* PbS3TeZn3 (P3m1, no. 156): r²SCAN+rVV10 electron effective mass 0.83 m0
* Ba2LuO6P (Fm-3m, no. 225): DFT-PBEsol (remark: without LO-TO splitting) top zone-centre optical mode 751 cm⁻¹
* Ti3W3Al2C4 (P-3m1): r²SCAN+SOC theoretical band gap 0.0 eV
* SSe2Sn4Te (Cmmm, no. 65), in the unit cell of Pb4SSe2Te: mBJ (remark: doubtful: the gap is so narrow that the bands may be crossed or inverted) theoretical minimum direct energy gap 0.092 eV
* 2H-SnS2 (P-3m1), +1.6% uniaxial strain along [11-20]: DFT (LDA) theoretical band gap 1.1 eV; vs measured: unstrained SnS2 (P-3m1): band gap = 2.34 eV (indirect absorption edge at 5-300 K)
* CoMn2Sn (F-43m, no. 216), +2% (111) biaxial strain: PBEsol+DMFT maximum PM-phase persistent d-shell moment 3.623 μ_B, largest instantaneous d-shell magnetic moment 3.759 μ_B
* W5Ru3 (Pm): PBEsol+SOC (remark: doubtful: it includes the strain energy of another functional's geometry) ΔHf 0.2 eV per atom
* BaCu2InS4 (I222, no. 23): r²SCAN+SOC density of states within about 0.2 eV of the Fermi energy 0.417 states/eV per atom